Computed values

Within DFT (r2SCAN), chalcopyrite magnesium silicon arsenide is found to have a lattice parameter along the a axis of 5.916 Å and a lattice constant c of 10.69 Å. In the lab, it shows a = 5.908, c = 10.6 Å.

ordered Hf<sub>0.4</sub>Zr<sub>0.4</sub>Ti<sub>0.2</sub>N (I4mm, tetragonal) was studied in r²SCAN+SOC, where its DOS near E<sub>F</sub> (about ±0.2 eV) equals 0.352 states/eV per atom.

Within HISS, the (110) surface plane of Nb<sub>2</sub>Ta<sub>2</sub>Ti (C2/m, monoclinic) (13.0 Å thick layer) is found to have a DOS near E<sub>F</sub> (about ±0.2 eV) of 0.922 states/eV per atom.

Within r²SCAN+D3(BJ)-ATM, I-site Se (SeI) in Ac<sub>3</sub>O<sub>4</sub>I (P4/mmm, tetragonal) (1-in-4 replacement) is found to have a total magnetic moment per cell of 1 μ_B and a maximum local spin moment of 0.397 μ_B.